DFT results

HISS gives tetragonal yttrium dicarbide (I4/mmm) ([110] axis strained uniaxially by -1%) (remark: without LO-TO splitting) an ω_max(Γ) of 1779 cm⁻¹.

PBEsol predicts that MgAg2SnS4 (P-42m) (remark: without LO-TO splitting) has an ω_max(Γ) of 340 cm⁻¹.

MACE-MPA-0 (machine-learned potential) gives YAsO3 (R3m) (remark: without LO-TO splitting) an ω_max(Γ) of 700 cm⁻¹.

PET-OMAD-S (machine-learned potential) predicts that MnSi (manganese monosilicide) (Pm-3m) (remark: without LO-TO splitting) has an ω_max(Γ) of 365 cm⁻¹. In the lab, MnSi (P213) shows a highest zone-centre phonon of 452 cm⁻¹ (single crystal, 17 K, Raman scattering).

optB88-vdW predicts that Ca2Al2Se5 (P-3m1) (remark: without LO-TO splitting) has an ω_max(Γ) of 455 cm⁻¹.

PBEsol predicts that BaIn2 (Fd-3m) (remark: without LO-TO splitting) has an ω_max(Γ) of 155 cm⁻¹.

vdW-DF predicts that LaPdNiZn (R3m) (remark: without LO-TO splitting) has an ω_max(Γ) of 205 cm⁻¹.

r2SCAN gives 4H-silver (P6_3/mmc) ((0001) in-plane biaxial strain of -2%) (remark: without LO-TO splitting) an ω_max(Γ) of 166 cm⁻¹.

PBEsol gives VTiSiC3 (P3m1) (external pressure of 1.5 GPa) (remark: without LO-TO splitting) an ω_max(Γ) of 789 cm⁻¹.

PET-MAD-S 1.6 (machine-learned potential) gives Zn6S2Te3Se (Cm) (remark: without LO-TO splitting) an ω_max(Γ) of 300 cm⁻¹.

rVV10 predicts that WTiMo2S8 (P-6m2) (remark: without LO-TO splitting) has an ω_max(Γ) of 435 cm⁻¹.

B3LYP predicts that ordered CsNa0.5Li0.5Te0.25Se0.75 (Fmm2) (remark: without LO-TO splitting) has an ω_max(Γ) of 261 cm⁻¹.